Task: estimate the GGA-PBEsol result for Ga3AlO6 (Cm) (+1.2% uniaxial strain along [100]).
Answer: theoretical E_g 2.60 eV
Experiment gives Al0.5Ga1.5O3 (alloy, monoclinic beta, C2/m) a band gap of 5.15 eV (film, XPS energy loss onset).

Q: What does GW (G₀W₀@PBE) give for K₂NbO₆Ta (P4/mmm)?
A: The theoretical E_g is 2.69 eV.
Experiment gives KTa0.5Nb0.5O3 (alloy) a band gap of 3.6 eV.

Task: estimate the optB88-vdW result for MoS₂Se₆W₃ (P3m1) (+2.4% uniaxial strain parallel to [11-20]).
Answer: theoretical E_g 0.61 eV

Q: What does GGA-PBEsol give for FeMn₂Te₃ (R-3c) (2 GPa)?
A: The theoretical E_g is 0.00 eV.

Q: What does HSE03 give for wurtzite aluminum nitride (P6₃mc)?
A: The theoretical E_g is 5.31 eV.
As measured, it has a band gap of 6.2 eV (2H, 300 K).

Task: estimate the rSCAN result for Hf2Ni2Al (P4/mbm).
Answer: theoretical E_g 0.00 eV

Task: estimate the DFT-LDA result for In5SbSe2Te7 (P3m1) (on the lattice of Bi5SbSe2Te7).
Answer: theoretical E_g 0.00 eV

Task: estimate the GGA-PBEsol result for AsIn₃P₂ (I-4m2).
Answer: theoretical E_g 0.00 eV

Task: estimate the WC result for C14 Laves phase Fe₂Nb (P6₃/mmc) (biaxially strained by +1% in the (0001) plane).
Answer: theoretical E_g 0.00 eV

Q: What does PBE0@PBE give for In2Ga3AlP6 (Cm) (+3% uniaxial strain along [010], other dimensions held)?
A: The theoretical E_g is 2.44 eV.

Q: What does DFT-LDA give for wurtzite SiGe (P63mc) (+3% biaxial strain in the (0001) plane)?
A: The theoretical E_g is 0.00 eV.
Experiment gives Si0.5Ge0.5 (alloy, amorphous) an optical gap of 1.45 eV (film, hydrogenated a-Si,Ge:H, about 50 at.% Ge, glow discharge, Tauc plot).

Task: estimate the PW91 result for PtRu₂ (P-3m1).
Answer: theoretical E_g 0.00 eV